## SmYSb (I4/mmm)
PBEsol with Hubbard-I f levels results
calculated Hubbard-I band gap, where it vanishes or is determined by a 4f level: 0.0 eV

## MgHfS<sub>3</sub> (magnesium hafnium sulfide) (Fddd, #70)
HSE06 results
calculated lowest direct bandgap: 2.48 eV

## Gd3Au4Bi4 (P-43m)
r2SCAN results
atomic volume: 28.6 Å³/atom

## CaAl<sub>2</sub>O<sub>4</sub> (calcium aluminum oxide) (P2/c, #13)
r2SCAN results
atomic volume: 10.9 Å³/atom
experiment: CaAl2O4 (P21/c): volume = 12.73 Å³/atom (diffraction)

## Li<sub>2</sub>MnCl<sub>4</sub> (lithium manganese chloride) (Imma, #74)
r2SCAN+rVV10 results
atomic volume: 20.0 Å³/atom

## CaRe2O7 (Cmc21)
r2SCAN results
net spin moment: 0.00 μB per atom

## Cu<sub>2</sub>SO<sub>4</sub> (Fddd, #70)
HSE06 results
calculated E<sub>g</sub>: 3.00 eV

## Ca<sub>2</sub>Mn<sub>3</sub>O<sub>8</sub> (calcium manganese oxide) (C2/m, #12)
a Pourbaix diagram (r2SCAN+rVV10, with tabulated energies of ions and oxides) results
maximum fraction of atoms other than O and H dissolved or released as gas at pH 14 between 0.6 and 1.5 V: 100 %
Pilling–Bedworth ratio for the O-containing solids formed at the material's least stable point from 0.6 to 1.5 V at pH 14: 0.0
worst-case Pourbaix instability (pH = 14, E = 0.6 to 1.5 V): 0.12 eV atom⁻¹

## Eu<sub>3</sub>Si<sub>2</sub>Se<sub>6</sub> (C2/m, #12)
r2SCAN+rVV10 results
maximum local moment m<sub>max</sub>: 6.86 Bohr magnetons
spontaneous magnetization: 0.75 T
lowest energy among non-FM spin configurations, referenced to FM: 4 meV per magnetic atom

## NaNbV<sub>2</sub>O<sub>8</sub> (sodium niobium vanadium oxide) (C2/m, #12)
a learned potential, harmonic, on a structure that the potential relaxed and DFT didn't results
MLIP-predicted lowest ω<sub>opt</sub>(Γ) (< 0 if imaginary): 105 cm-1
highest zone-centre mode wavenumber from an ML force field neglecting LO/TO splitting: 1019 cm-1
lowest cell-doubling zone-boundary phonon frequency (MLIP, imaginary modes shown as negative): 36 cm-1
most negative phonon frequency (MLIP, 0 if no imaginary modes): 0 cm-1
upper limit of the phonon spectrum predicted by an ML potential: 1047 cm-1
average phonon frequency from a machine-learning interatomic potential: 378 cm-1

## PbVWO6 (P4mm)
r2SCAN results
atomic volume: 13.9 Å³/atom

## U2Pu3Nb2O12 (C2/m)
r2SCAN results
average potential for lithium uptake down to 0.05 V: 0.32 V
gravimetric Li capacity (0.05 V lower cut-off): 406 mAh/g
volume change on Li uptake down to 0.05 V: 58 %

## CsBiO<sub>3</sub> (cesium bismuth oxide) (P-31c, #163)
r2SCAN results
ΔE<sub>f</sub>: -1.24 eV atom⁻¹

## Cs<sub>4</sub>Mn<sub>3</sub>Br<sub>12</sub> (cesium manganese bromide) (R-3m, #166)
r2SCAN+U results
remark: the magnetic order is undecided
net spin moment: 0.68 μB per atom

## LaZnSi (lanthanum zinc silicide) (I4<sub>1</sub>md, #109)
r2SCAN results
ρ: 5.73 g/cm^3
energy relative to the most stable decomposition products: 16 meV atom⁻¹
E<sub>coh</sub>: 4.06 eV atom⁻¹
Fermi-level density of states: 0.61 per eV per atom

## Na<sub>2</sub>TcF<sub>6</sub> (sodium technetium fluoride) (P-3m1, #164)
r2SCAN results
ρ: 3.71 g/cm^3
energy relative to the most stable decomposition products: 85 meV atom⁻¹
E<sub>coh</sub>: 4.23 eV atom⁻¹

## Mn<sub>3</sub>Cu<sub>3</sub>SbAs<sub>2</sub> (P-62m, #189)
r2SCAN results
remark: the magnetic order is undecided
maximum local moment m<sub>max</sub>: 4.24 Bohr magnetons
spontaneous magnetization: 0.39 T
absolute DOS spin polarization at E<sub>F</sub>: 26 %
lowest energy among non-FM spin configurations, referenced to FM: -186.4 meV per magnetic atom

## PH<sub>2</sub>F<sub>3</sub> (Cmc2<sub>1</sub>, #36)
r2SCAN+D4 results
calculated E<sub>g</sub>: 7.34 eV

## YAcNi<sub>2</sub>O<sub>5</sub> (yttrium actinium nickel oxide) (P4/mmm, #123)
r2SCAN+U+rVV10 results
ρ: 7.87 g/cm^3
energy relative to the most stable decomposition products: 91 meV atom⁻¹

## Ru<sub>8</sub>B<sub>7</sub>P (P-6m2, #187)
r2SCAN results
net spin moment: 0.00 μB per atom

## SrCa<sub>3</sub>MnO<sub>5</sub> (strontium calcium manganese oxide) (Cm, #8)
r2SCAN+U results
remark: the magnetic order is undecided
net spin moment: 0.50 μB per atom

## Lu<sub>4</sub>Ni<sub>3</sub>O<sub>9</sub> (lutetium nickel oxide) (C2/m, #12)
HSE06 results
calculated lowest direct bandgap: 3.58 eV

## Fe<sub>5</sub>GeTe<sub>2</sub> (I4/mmm, #139)
r2SCAN+rVV10 results
atomic volume: 17.1 Å³/atom

## Li5Ba2Zr3N7 (R3m)
r2SCAN results
ΔE<sub>f</sub>: -1.12 eV atom⁻¹